{"compound": "HfPt3Zr4N2", "space_group": "Fmmm", "method": "MS-B86bl", "N(E) within ~0.2 eV of E_F [states/eV per atom]": 0.815}
{"compound": "Al3GaPAsSb2", "space_group": "Amm2", "method": "r²SCAN", "computed smallest valence-to-conduction band gap at the same k-point [eV]": 0.643}
{"compound": "Cd5S2Te3", "space_group": "I-4m2", "method": "r²SCAN", "conduction-band effective mass [mₑ]": 0.10}
{"compound": "NbMnRuIr", "space_group": "F-43m", "system": "+1% biaxial strain in the (111) plane, other dimensions held", "method": "PBEsol", "net magnetization [Bohr magnetons per atom]": 1.19}
{"compound": "MgTiCu2Ga2", "space_group": "P-3m1", "method": "LDA+SOC", "N(E) within ~0.2 eV of E_F [states/eV per atom]": 0.339}
{"compound": "Zr2Ti3Ir", "space_group": "R-3m", "method": "PBEsol", "computed bandgap [eV]": 0.00}
{"compound": "BeZnS2", "space_group": "R3m", "system": "+1.6% biaxial strain in the (0001) plane", "method": "r²SCAN", "total energy per atom referenced to zero strain [meV atom⁻¹]": 4.669, "avg. in-plane stress (+ = tension) [GPa]": 2.825}
{"compound": "Zr2N2S", "space_group": "P-3m1", "system": "uniaxial strain ∥ [0001]: -2.4%, transverse dimensions constant", "method": "r²SCAN", "average nearest-neighbor distance [angstrom]": 2.266, "shortest bond length from Zr to its first coordination sphere [angstrom]": 2.135, "maximum first-shell bond length around zirconium [angstrom]": 2.147}
{"compound": "Zn2CdHgS3Se", "space_group": "Amm2", "method": "HSE06", "highest Gamma-point phonon wavenumber of the calculated cell [cm⁻¹]": 302.1, "enthalpy of mixing ΔH_mix from the Amm2 end members Cd3HgS3Se and Zn3HgS3Se [meV atom⁻¹]": 10.01}
{"compound": "cubic CsHgCl3", "space_group": "Pm-3m", "method": "r²SCAN", "mean atomic volume [A^3/atom]": 30.2, "experimental value": "volume 32.20 Å³/atom (diffraction)"}
{"compound": "CdAg5", "space_group": "P4/mmm", "method": "mBEEF", "N(E) within ~0.2 eV of E_F [states/eV per atom]": 0.268}
{"compound": "Ca2ThS4", "space_group": "Cmmm", "method": "PBE0+SOC", "computed smallest valence-to-conduction band gap at the same k-point [eV]": 4.170}
{"compound": "Sn2Se5", "space_group": "C2/m", "method": "PBEsol", "softest optical mode frequency at q = 0 (negative if unstable) [cm⁻¹]": 28.25}
{"compound": "MoAu3", "space_group": "P6_3/mmc", "system": "using the MoIr3 cell parameters", "method": "r²SCAN", "intrinsic resistivity at 300 K [μΩ cm]": 37.6}
{"compound": "ordered Si0.5Ge0.5S2", "space_group": "I4_1/a", "method": "HSE06+D3(BJ)", "computed bandgap [eV]": 2.28}
{"compound": "Sc6O", "space_group": "P-31m", "method": "HSE06", "computed bandgap [eV]": 0.00}
{"compound": "Sr2Ca4Te5Se", "space_group": "C2/m", "method": "PBEsol", "E_form [eV per atom]": -1.73}
{"compound": "RbCsK3F5", "space_group": "Cm", "method": "r²SCAN", "conduction-band effective mass [mₑ]": 0.50}
{"compound": "CaTaVO6", "space_group": "Cm", "method": "PBEsol", "E_form [eV per atom]": -2.85}
{"compound": "zincblende beryllium monoxide", "method": "AFQMC", "incompressibility [GPa]": 231, "experimental value": "BeO (bromellite, P63mc): bulk modulus 210 GPa"}
{"compound": "VPd2Ag", "space_group": "P4/mmm", "method": "MS1", "E_form [eV per atom]": -0.22}
{"compound": "L12 TiCo3", "space_group": "Pm-3m", "system": "-1.2% biaxial strain in the (110) plane", "method": "MS-B86bl", "remark": "doubtful", "mean atomic volume [A^3/atom]": 11.4, "experimental value": "unstrained TiCo3 (Pm-3m): volume 11.38 Å³/atom (diffraction)"}
{"compound": "Ag3Pd", "space_group": "Pm-3m", "method": "HSE06", "computed bandgap [eV]": 0.00}
{"compound": "Mo3C", "space_group": "Immm", "method": "HSE06", "remark": "doubtful: it includes the strain energy of another functional's geometry", "E_form [eV per atom]": 0.05}
{"compound": "IrPdCuGa", "space_group": "F-43m", "system": "biaxially strained by +2% in the (001) plane, cell otherwise fixed", "method": "PBEsol", "N(E) within ~0.2 eV of E_F [states/eV per atom]": 0.371, "mean Fermi speed [10⁵ m/s]": 5.435, "total energy per atom referenced to zero strain [meV atom⁻¹]": 14.47, "avg. in-plane stress (+ = tension) [GPa]": 8.299}
{"compound": "Cd2SnPbBi4", "space_group": "I-4", "method": "LDA", "N(E) within ~0.4 eV of E_F [states/eV per atom]": 0.176, "Voigt–Reuss–Hill shear modulus [GPa]": 13.23, "aggregate Young's modulus Y (VRH) [GPa]": 35.71, "highest Gamma-point phonon wavenumber of the calculated cell [cm⁻¹]": 150.4, "enthalpy of mixing ΔH_mix from the I-42d end members CdSnBi2 and CdPbBi2 [meV atom⁻¹]": -0.278, "VRH Poisson's ratio": 0.349}
{"compound": "HfZr2SSe5", "space_group": "Cm", "method": "SCAN", "remark": "doubtful", "conduction-band effective mass [mₑ]": 0.54}
{"compound": "CdHg4Se2STe2", "space_group": "Cm", "method": "HSE06", "mean atomic volume [A^3/atom]": 30.9}
{"compound": "ZrP2O6F2", "space_group": "P-3m1", "method": "M06", "computed smallest valence-to-conduction band gap at the same k-point [eV]": 6.943}
{"compound": "Sn7C", "space_group": "Pmm2", "method": "SCAN", "remark": "doubtful: it includes the strain energy of another functional's geometry", "E_form [eV per atom]": 0.39}
{"compound": "RbLi2Sb", "space_group": "R-3m", "method": "LDA", "softest optical mode frequency at q = 0 (negative if unstable) [cm⁻¹]": 54.01}
{"compound": "Rb2SrSnTe4", "space_group": "I-42m", "method": "PBEsol", "incompressibility [GPa]": 16}